DFT results

Calculations on GdWN3 (gadolinium tungsten nitride) in Pna2_1, orthorhombic with DFT (r2SCAN) yield a volume of 12.2 Å³ per atom.
With DFT (r2SCAN), we obtain for ScHfFeCoSi2 in Pmn21 a volume of 14.5 Å³ per atom.
Calculations on half-Heusler PdYSb with DFT (r2SCAN) yield a volume of 23.7 Å³ per atom.
With DFT (r2SCAN), we obtain for TaIn2La3Sr2O12 in P-1, triclinic a volume of 14.7 Å³ per atom.
With DFT (r2SCAN), we obtain for intermetallic Ir6BeZnGa4 in P4mm, tetragonal a volume of 13.3 Å³ per atom.
With DFT (r2SCAN), we obtain for Ti5C4As in P63/mmc a volume of 11.3 Å³ per atom.
With DFT (r2SCAN), we obtain for U2V2O11 in P21/c a volume of 16.1 Å³ per atom. In experiments on U2V2O11 (P21/c), the volume is 15.70 Å³/atom (diffraction).
Calculations on Ge (germanium) in P222, orthorhombic with r²SCAN+rVV10 yield a volume of 23.3 Å³ per atom. In experiments on Ge (Fd-3m), the volume is 22.64 Å³/atom (298 K, diffraction).
Calculations on Mg4V2O9 (magnesium vanadium oxide) in Ibam, orthorhombic with r²SCAN+U yield a volume of 12.8 Å³ per atom.
With r²SCAN+rVV10, we obtain for BaHgTe2 in I4/mcm a volume of 38.3 Å³ per atom.
With DFT (r2SCAN), we obtain for Ba2Mg3F10 (barium magnesium fluoride) in C2/m, monoclinic a volume of 13.2 Å³ per atom.
With r²SCAN+rVV10, we obtain for Li3SbAs2O9 in P-3, trigonal a volume of 10.0 Å³ per atom.
With DFT (r2SCAN), we obtain for Na6WN4 (sodium tungsten nitride) in P4_2/nmc, tetragonal a volume of 14.4 Å³ per atom.
Calculations on Zr6Ta2C7 in Fm-3m with DFT (r2SCAN) yield a volume of 13.2 Å³ per atom.
With DFT (r2SCAN), we obtain for TiTaB2 (titanium tantalum boride) in Cmcm, orthorhombic a volume of 10.8 Å³ per atom.
Calculations on As2Te2Se in R-3m, rhombohedral with r²SCAN+rVV10 yield a volume of 26.7 Å³ per atom.
With rev-vdW-DF2, we obtain for PtBr2F2 in P2_1/c, monoclinic a volume of 21.1 Å³ per atom.
With hybrid DFT (HSE06), we obtain for Ba2CaTeO6 in Fm-3m a volume of 14.8 Å³ per atom.
With DFT (r2SCAN), we obtain for ErRuH5 in C2/m a volume of 9.3 Å³ per atom.
Calculations on InBeMgLiTe4 in I-4, tetragonal with r²SCAN+rVV10 yield a volume of 29.9 Å³ per atom.
Calculations on Sc2ZrGe3 (scandium zirconium germanide) in Cmcm, orthorhombic with DFT (r2SCAN) yield a volume of 19.0 Å³ per atom.
Calculations on Zr8Si2C7 in R-3m with DFT (r2SCAN) yield a volume of 14.1 Å³ per atom.
With DFT (r2SCAN), we obtain for W3MoNi4Pd4 in Pmmm a volume of 13.5 Å³ per atom.
With r²SCAN+U, we obtain for Ni3Mn3As4O16 in R32, rhombohedral a volume of 11.2 Å³ per atom.